Simulation summary

Crystal  Space group  System  Theory  Remark  Result  observed
ordered Sc0.5In0.5N  P4/mmm, No. 123  under uniaxial strain of +1% in the [001] direction  PET-MAD-S 1.6 (machine-learned potential)  -  elastic strain energy 0.929 meV atom⁻¹; applied uniaxial stress (σ > 0 for tension) 2.438 GPa  -
ordered Hf0.25Zr0.75O2  Pmmm, No. 47  at 9 GPa  WC  -  CBM effective mass 0.78 mₑ  -
NaFeMnO4  Imma, No. 74  -  DFT (PBEsol)  -  net spin moment 0.27 μ_B/atom  -
NbWCN  Cm, No. 8  -  DFT-LDA  -  lattice parameter along the a axis 7.566 angstrom; unit cell dimension b 2.903 angstrom; lattice parameter c 5.034 angstrom; ρ 12.17 g cm⁻³; nearest-neighbor distance averaged over all atoms 2.161 angstrom  -
FeB2N3  R32, No. 155  -  r2SCAN meta-GGA  -  net spin moment 0.33 μ_B/atom  -
rock-salt TiN  -  under uniaxial strain of -0.75% in the [110] direction  DFT (PBEsol)  -  calculated bandgap 0.00 eV  unstrained TiN (rock-salt (B1), Fm-3m): band gap = 0 eV (a metal, no gap)
ordered SnSe0.75S0.25  Pm-3m, No. 221  -  HSE06 hybrid DFT  doubtful: the step to a band edge, which was taken from another method's bands, may not hold here  calculated bandgap 0.00 eV  SnSe0.75S0.25 (alloy, Pnma): band gap = 0.94 eV (300 K)
Zn2MnGe2  Imm2, No. 44  -  DFT (PBEsol)  -  heat of formation 0.20 eV per atom  -
ordered GeS0.5Se0.5  Pmn21, No. 31  (010) biaxial strain, ε = +0.8%  rev-vdW-DF2  -  directional harmonic mean hole mass ⟨1/mh*⟩⁻¹ 0.355 mₑ; elastic strain energy 0.717 meV atom⁻¹; direction-averaged in-plane stress σip (positive for tension) 0.742 GPa  -
NbSe2  -  sheet, +1.2% biaxial strain in its plane  r2SCAN meta-GGA  without LO-TO splitting  highest optical phonon frequency at Γ 285 cm^-1  -
cubic FeBiO3  -  -  DFT (PBEsol)  -  mean density of states in a window of roughly ±0.2 eV centred on EF 0.522 states/eV per atom; spin polarization near the Fermi level -62.43 %; largest local magnetic moment (spin contribution) 2.240 μ_B  FeBiO3 (perovskite, R3c): ordered moment = 3.7 μB (for Fe, neutron diffraction)
cubic BaTiO3  -  (001) biaxial strain, ε = +3%  DFT (PBEsol)  -  CBM effective mass 0.61 mₑ  unstrained BaTiO3 (phase not stated): electron mass = 10 m_e (smallest effective mass, slightly oxygen-deficient)